Simulation summary

According to HSE, Hg$_2$Mg$_6$S$_7$Se (P3m1, no. 156) has an electron band mass of 0.23 m_0.
According to PET-OMat-S (machine-learned potential), CSn$_7$ (Pmm2, no. 25) has a cell volume per atom of 30.6 A^3/atom.
At the r²SCAN level, BaCd$_6$Zn (P4/mmm, no. 123) (under biaxial strain of +1% in the (110) plane) shows an out-of-plane strain ε$_⊥$ for the (110) orientation of -1.229 %.
At the PET-OMat-S (machine-learned potential) level, Fe$_3$HfTa$_2$ (P4/mmm, no. 123) shows an E$_{form}$ of -0.22 eV atom⁻¹.
According to r²SCAN, BaSrGa6AlIn (Imm2) (+2% biaxial strain in the (010) plane, other dimensions held) has a mean in-plane stress σ$_∥$ (positive = tensile) of 2.221 GPa.
At the PET-OMat-S (machine-learned potential) level, C$_3$CrHfTa$_2$ (R3m, no. 160) shows an E$_{form}$ of -0.49 eV atom⁻¹.
According to rev-vdW-DF2, MnS$_2$ (P6$_3$mc, no. 186) (under biaxial strain of -1.2% in the (0001) plane) (remark: doubtful) has a total energy per atom referenced to zero strain of 0.823 meV per atom.
According to DFT-LDA, Ag$_2$MgSn (P4/mmm, no. 123) has a density of states N(E) averaged over approximately E$_F$ ± 0.2 eV of 0.305 states/eV per atom, a shear modulus (VRH average) of 25.63 GPa, a polycrystalline Young's modulus (Hill) of 70.24 GPa, a stiffness matrix element C11 of 127.8 GPa, a stiffness matrix element C12 of 55.61 GPa and a stiffness matrix element C13 of 81.85 GPa.
According to rev-vdW-DF2, Hf$_4$SSe$_9$V (P3m1, no. 156) (remark: doubtful: it includes the strain energy of another functional's geometry) has an E$_{form}$ of -1.21 eV atom⁻¹.
At the DFT-LDA level, Br$_6$MoV (R$\bar{3}$, no. 148) shows a magnetic moment per atom of 0.30 μB/atom.
At the HSE level, CaY3Al8 (R3m) shows a theoretical bandgap energy of 0.00 eV.
At the GGA-PBEsol level, Ag$_2$Ga$_2$S$_5$Zn (Cm, no. 8) (under biaxial strain of -1.5% in the (001) plane) shows a theoretical bandgap energy of 0.53 eV.
At the PET-MAD-S 1.6 (machine-learned potential) level, CaS$_3$Sn (Cmcm, no. 63) (at the lattice parameters of SrSnS$_3$) shows a shear modulus (VRH average) of 28.21 GPa, a polycrystalline Young's modulus (Hill) of 70.67 GPa, a Poisson's ratio from the Hill-averaged bulk and shear moduli of 0.253, an isotropic aggregate V$_P$ of 4.829 km s⁻¹, a polycrystalline transverse sound velocity of 2.778 km s⁻¹ and an elastic-constant Debye temperature T$_D$ of 322.2 K.
According to r2SCAN+D3(BJ), CH$_6$BF$_4$N$_3$ (R3m, no. 160) (under 6 GPa) has an electron band mass of 2.01 m_0.
According to DD-r2SCANH, AsCsF$_4$ (C2, no. 5) has a theoretical direct band gap of 8.950 eV.
When GeMgO3 (C2/c) is measured, the volume is 10.88 Å³/atom (293 K, diffraction). According to optB88-vdW, post-perovskite GeMgO$_3$ has a cell volume per atom of 9.6 A^3/atom.
As measured, ZnGeAs2 (I-42d) has a volume of 22.40 Å³/atom (diffraction). According to MACE-MPA-0 (machine-learned potential), chalcopyrite ZnGeAs2 (I-42d) has a cell volume per atom of 23.5 A^3/atom.
According to EAM (force field), Co$_3$Ni$_2$PdPt$_2$ (Pmmm, no. 47) (+1.2% axial strain in the [001] direction) has a cell volume per atom of 12.3 A^3/atom.
At the r²SCAN level, CrMn2Al5 (I4/mmm) shows a density of states N(E) averaged over approximately E$_F$ ± 0.2 eV of 0.481 states/eV per atom, a spin polarisation of the electronic states near the Fermi level of -20.10 % and a maximum local spin moment of 3.107 Bohr magnetons.
According to r2SCAN+SOC, V3WTi2C6 (P-3m1) has a density of states N(E) averaged over approximately E$_F$ ± 0.4 eV of 0.431 states/eV per atom.
According to PBEsol+DMFT, beta-NbPt$_3$ has a long-time d-shell moment in the paramagnet (maximum over sites) of 0.079 Bohr magnetons, a largest instantaneous d-electron local moment of 1.711 Bohr magnetons and a quasiparticle mass enhancement of 1.050.
According to WC, CoFe$_{14}$Pb (Cmmm, no. 65) has a magnetic moment per atom of 2.08 μB/atom.
Measurements on TiN (Fm-3m) find a bulk modulus of 277 GPa. According to r²SCAN, TiN (P-6m2) has a bulk modulus of 263 GPa.
At the GGA-PBEsol level, Al$_6$AsN$_2$P$_3$ (P3m1, no. 156) (under 8 GPa) shows a theoretical bandgap energy of 0.00 eV.